{"compound": "trigonal F6GeLiRb", "space_group": "#149", "system": "+2.4% shear strain between [0001] and [1-100]", "method": "GGA-PBEsol", "remark": "without LO-TO splitting", "top zone-centre optical mode [1/cm]": 585}
{"compound": "rhombohedral AsBa3H3Mg3P2", "space_group": "#146", "method": "HISS", "softest optical mode frequency at q = 0 (negative if unstable) [1/cm]": 69.57}
{"compound": "monoclinic ordered Ti2Mo0.5W0.5Al3", "space_group": "#12", "method": "GGA-PBEsol", "longitudinal sound velocity vl (polycrystalline) [km/s]": 6.338, "shear sound speed (polycrystalline) [km/s]": 3.398, "ΘD (elastic) [K]": 454.3}
{"compound": "hexagonal AgTi5", "space_group": "#187", "method": "GGA-PBEsol", "DOS within ~0.2 eV of EF [states/eV per atom]": 1.078, "stiffness matrix element C11 [GPa]": 130.1, "stiffness matrix element C12 [GPa]": 134.1, "stiffness matrix element C13 [GPa]": 79.82, "stiffness matrix element C33 [GPa]": 206.6, "stiffness matrix element C44 [GPa]": 39.15}
{"compound": "hexagonal Mn2N", "space_group": "#194", "method": "HSE", "remark": "without LO-TO splitting", "top zone-centre optical mode [1/cm]": 637}
{"compound": "Sn3S2Se", "space_group": "Immm", "method": "GGA-PBEsol", "remark": "without LO-TO splitting", "top zone-centre optical mode [1/cm]": 192}
{"compound": "Ti3ReNi2", "space_group": "P4/mmm", "method": "LDA (VWN)", "DOS within ~0.4 eV of EF [states/eV per atom]": 1.019}
{"compound": "tetragonal ordered KNaSe0.5Te0.5", "space_group": "#99", "method": "HSE", "heat of formation [eV per atom]": -1.15}
{"compound": "rhombohedral Au2PdSn4", "space_group": "#166", "system": "+2% uniaxial strain along [0001]", "method": "optB88-vdW", "DOS within ~0.2 eV of EF [states/eV per atom]": 0.447, "strain energy per atom [meV atom⁻¹]": 0.821, "applied uniaxial stress (σ > 0 for tension) [GPa]": 0.629}
{"compound": "cubic SiTe", "space_group": "#216", "method": "rev-vdW-DF2", "DOS within ~0.2 eV of EF [states/eV per atom]": 0.445, "average Fermi velocity [10⁵ m/s]": 5.026, "energy per atom referenced to the Cmc21 structure [meV atom⁻¹]": 565.2}
{"compound": "MoMn2Si", "space_group": "Fm-3m", "method": "LDA", "heat of formation [eV per atom]": -0.36}
{"compound": "orthorhombic CGe3Si2", "space_group": "#44", "method": "LDA", "softest optical mode frequency at q = 0 (negative if unstable) [1/cm]": 99.67}
{"compound": "cubic CuIn2", "space_group": "#225", "method": "HISS", "DOS within ~0.2 eV of EF [states/eV per atom]": 0.277, "average Fermi velocity [10⁵ m/s]": 15.70}
{"compound": "BC8 Ge", "method": "GFN1-xTB (tight binding)", "cell volume per atom [Å³ per atom]": 22.6, "experiment": "Ge (Fd-3m): volume = 22.63 Å³/atom (diffraction)"}
{"compound": "InAuNiSn", "space_group": "P3m1", "system": "+0.75% biaxial strain in the (11-20) plane", "method": "HSEsol+SOC", "remark": "doubtful", "strain energy per atom [meV atom⁻¹]": 0.822}
{"compound": "orthorhombic PtV2", "space_group": "#69", "system": "on the lattice of V2Ni", "method": "r²SCAN", "mean nearest-neighbour distance [Å]": 2.499, "average distance from the Pt site to its 12 nearest neighbors [Å]": 2.609}